First-principles data

formula, space group, system, functional, remark, result, lab value
ordered W0.5Mo0.5Se3, Pmma, -, PET-OMAD-S (machine-learned potential), doubtful: it relaxed to a cell whose proportions differ from the given one's by over 8%, lowest optical phonon at the zone centre (negative if imaginary) -75.96 cm⁻¹, -
hexagonal close-packed Zn, -, -, vdW-DF, -, lowest optical phonon at the zone centre (negative if imaginary) 89.47 cm⁻¹, -
InGaZnO4, R3m, biaxially strained by -1.6% in the (0001) plane, PET-OMat-S+D3(BJ) (machine-learned potential), -, "energy relative to the unstrained cell 5.222 meV/atom; mean in-plane stress, positive in tension -4.455 GPa", -
CdMnSSe, Cm, strained +2.4% in shear between [010] and [001], GGA-PBEsol, -, largest spin moment on one atom 4.100 μB; energy relative to the unstrained cell 0.533 meV/atom; shear stress 0.299 GPa, -
Hf4Nb5Fe4Sn, I4/mcm, -, GGA-PBE, -, volume 17.4 Å³ per atom, -
Rb2PdI6, Fm-3m, -, r2SCAN meta-GGA, -, bulk modulus 12 GPa, -
Pb2TiMnO6, P4/mmm, -0.8% axial strain in the [110] direction, DFT-LDA, -, magnetic moment 0.30 μB per atom, -
SrNi2Ag3, P6/mmm, -, r2SCAN meta-GGA, doubtful, density of states within about 0.2 eV of the Fermi level 0.498 states/eV per atom, -
rhombohedral Cr2Se3, R-3, biaxially strained by -1.2% in the (0001) plane, GGA-PBE, -, "largest spin moment on one atom 2.897 μB; energy relative to the unstrained cell 2.458 meV/atom; mean in-plane stress, positive in tension -1.394 GPa", "unstrained Cr2Se3 (R-3): ordered moment = 2.6 μB (for Cr, 6.5 K, quoted from the magnetic structure study of Adachi et al.)"
rocksalt HfN, Fm-3m, -, r2SCAN meta-GGA, -, elastic constant C44 127.1 GPa; Poisson's ratio (Hill average) 0.254; longitudinal speed of sound in a polycrystal 6.055 km/s; transverse speed of sound in a polycrystal 3.476 km/s; elastic Debye temperature 508.1 K, "C44 = 150 GPa (rock salt), Poisson's ratio = 0.25 (cubic), Debye temperature = 421 K (B1, calorimetric, computed per mole of metal atoms, not per mole of all atoms, low-temperature specific heat)"
MnFePd6, P4/mmm, -, DFT-LDA, -, magnetic moment 1.07 μB per atom, -
ZnHF, F-43m, -, r2SCAN meta-GGA, -, volume 9.6 Å³ per atom, -
BAs, -, two-dimensional crystal, r²SCAN+rVV10, -, electron affinity 4.13 eV, -
MnFeCo6, P4/mmm, -, GGA-PBE, -, magnetic moment 1.41 μB per atom, -
RuIr, P4/mmm, -, DFT-LDA, -, density of states within about 0.2 eV of the Fermi level 0.898 states/eV per atom; mean Fermi velocity 6.973 10⁵ m/s, -
ordered CsPbCl1.5I0.5Br, Pmm2, -, PBEsol0, -, calculated smallest direct gap 2.969 eV, -
ScCu2InS4, I-4, "+1.5% biaxial strain in the (100) plane, other dimensions held", GGA-PBE, -, calculated smallest direct gap 1.173 eV, -
CrSb, Cmcm, -, MS2, -, magnetic moment 1.41 μB per atom, -
CrBr2, P-3m1, -, DFT-LDA, doubtful: it includes the strain energy of another functional's geometry, energy relative to the P42/mnm structure 25.84 meV/atom, -
trigonal kalsilite (KAlSiO4), -, "under biaxial strain of -3% in the (0001) plane, other dimensions fixed", GLLB-SC, -, calculated smallest direct gap 8.854 eV, -
B2 CoAl, Pm-3m, -, GGA-PBE, -, bulk modulus 179 GPa, bulk modulus = 162 GPa (CsCl type)
SnPb3Se4, Pm-3m, -, GGA-PBEsol, -, calculated band gap 0.00 eV, -
InSbO2Te2, Cmmm, -, PBEsol+D3(BJ), -, calculated band gap 0.00 eV, -
LuPd2Si2, I4/mmm, -, r2SCAN meta-GGA, -, density 8.904 g/cm³; mean distance to the nearest neighbour 2.512 Å; lattice constant a 4.081 Å; lattice constant c 9.940 Å; mean distance from the Pd site to its 4 nearest neighbours 2.442 Å, -